Computed values

Crystal & Symmetry & Case & Method & Result & measured \\
\hline
tetragonal CaRhBN & P4/nmm, No. 129 & - & r²SCAN & magnetic moment per atom 0.00 μB/atom & - \\
SrI2 & Pnnm & - & HSE06 & calculated energy gap 4.87 eV & - \\
trigonal BaMg2Bi2 & P-3m1, No. 164 & - & HSE06 & calculated minimum direct band gap 1.06 eV & - \\
orthorhombic KNbWO6 & Pnma, No. 62 & - & r²SCAN & formation energy -2.59 eV/atom & - \\
rhombohedral Sr2W2O3N3 & R-3m, No. 166 & - & r²SCAN & formation energy -1.94 eV/atom & - \\
Ba2Pb & Pnma & - & HSE06 & magnetic moment per atom 0.00 μB/atom & - \\
cubic BaNdBi6 & Fm-3m, No. 225 & - & PBEsol, Reuss's bound at 300 K & B_R (300 K, PBEsol) 49 GPa & - \\
Rh3Sn & Pm-3m & - & PBEsol & ω_log 15.4 meV; London penetration depth λ_L in the clean limit 50 nm; ξ_0 (clean limit) 172 nm; superconducting gap variation over the Fermi surface 64 %; λ × mean-squared phonon energy 163 meV² & - \\
TaNbS4 & P-6m2 & - & LDA & magnetic moment per atom 0.00 μB/atom & - \\
rhombohedral SbSeS & R3m, No. 160 & - & linear response in PBEsol & electron-phonon coupling strength 1.06 & - \\
Zr2InN MAX phase & - & - & r²SCAN & root mean square Fermi velocity 4.68 10⁵ m/s; ratio of the second-smallest to the smallest plasma frequency 1.1 & - \\
CeThO4 & I41/amd & - & r²SCAN & calculated energy gap 2.16 eV & - \\
orthorhombic Cs3CuPdS4 & Cmc21, No. 36 & - & r²SCAN & mean atomic volume 31.2 A^3/atom & - \\
monoclinic Cd2PCl2 & P21/c, No. 14 & - & r2SCAN+rVV10 & mean atomic volume 23.6 A^3/atom & volume = 23.90 Å³/atom (diffraction) \\
cubic AgZnF3 & Pm-3m, No. 221 & - & HSE06 & calculated energy gap 3.87 eV & - \\
TiO(SeO4) & Pnma & - & r²SCAN & mean atomic volume 14.9 A^3/atom & - \\
tetragonal Pd5HgP & P4/mmm, No. 123 & - & PBEsol & crystallographic density D_x 11.87 g/cc; D(E_F) 0.37 per eV per atom & - \\
orthorhombic AlHfF7 & Cmme, No. 67 & temperature: 300 & Boltzmann equation in r2SCAN & r²SCAN-calculated mean κ_ph at 300 K 6.7 W m⁻¹ K⁻¹; minimum principal component of κ_ph(300 K) from the BTE at the r²SCAN level 4.39 W m⁻¹ K⁻¹; lattice thermal conductivity anisotropy ratio κ_max/κ_min at 300 K (BTE, r2SCAN) 2.19; average phonon linewidth-to-frequency ratio at 300 K from the Boltzmann transport equation with r2SCAN 2.5 %; wave-like tunneling fraction of the lattice thermal conductivity at 300 K from the Boltzmann transport equation with r2SCAN 10 % & - \\
rhombohedral Cs3Mn2GeCl9 & R3m, No. 160 & - & r2SCAN+rVV10 & formation energy -1.87 eV/atom & - \\
triclinic MoOCl4 & P-1, No. 2 & - & r2SCAN+D4 & calculated energy gap 1.57 eV & - \\
tetragonal YCo2B2 & I4/mmm, No. 139 & - & linear response in PBEsol & electron-phonon coupling strength 0.21 & - \\
LiSrN & Pnma & - & r2SCAN+rVV10 & mean atomic volume 16.4 A^3/atom & - \\
orthorhombic CaCuGa & Pnma, No. 62 & - & r2SCAN+rVV10, from the optical spectrum & plasma frequency ω_p of the free electrons 4.17 eV & - \\
tetragonal LiLuCl4 & I41/a, No. 88 & - & r2SCAN+D4 & crystallographic density D_x 4.15 g/cc; formation energy with respect to competing phases 44 meV atom⁻¹ & - \\